Simulation summary

| crystal | space group | system | method | bulk modulus B [GPa] | measured |
|---|---|---|---|---|---|
| ZnCdTe2 | R3m, rhombohedral | - | Stillinger-Weber (force field) | 48 | - |
| CoCu5 | P4/mmm | - | EAM (force field) | 133 | - |
| Ti3MoW2Si3 | I4mm, tetragonal | - | PET-MAD-S 1.6 (machine-learned potential) | 160 | - |
| YPd3 | Pm-3m | on the lattice of YAl3 | GGA-PBEsol | 77 | - |
| PbRb6O5 | I4mm, tetragonal | - | MACE-MPA-0 (machine-learned potential) | 32 | - |
| Al2PbTe4 | I422, tetragonal | - | rev-vdW-DF2 | 29 | - |
| PbGeSTe | R3m, rhombohedral | - | PET-OMat-S (machine-learned potential) | 30 | - |
| HfZn | Pm-3m | - | PET-OMat-S (machine-learned potential) | 114 | - |
| NbMo2CN2 | P3m1, trigonal | - | PET-OMAD-S (machine-learned potential) | 317 | - |
| CoMg2CdO4 | Pm, monoclinic | - | PET-OMat-S (machine-learned potential) | 109 | - |
| NbTaLi2O6 | R-3, rhombohedral | - | GGA-PBE | 143 | - |
| In4PN3 | P-43m, cubic | - | r²SCAN | 113 | - |
| rock-salt titanium carbide | Fm-3m, cubic | - | PET-OMAD-S (machine-learned potential) | 277 | bulk modulus 242 GPa (NaCl structure, from elastic constants) |
| Ni4PdCoFe2 | C2/m, monoclinic | - | MACE-MPA-0 (machine-learned potential) | 195 | - |
| BiLiO2 | P6_3/mmc, hexagonal | - | SevenNet-l3i5 (machine-learned potential) | 83 | - |
| rock-salt magnesium selenide | Fm-3m, cubic | - | GGA-PBEsol | 65 | bulk modulus 62.8 GPa (powder, energy-dispersive X-ray diffraction under pressure) |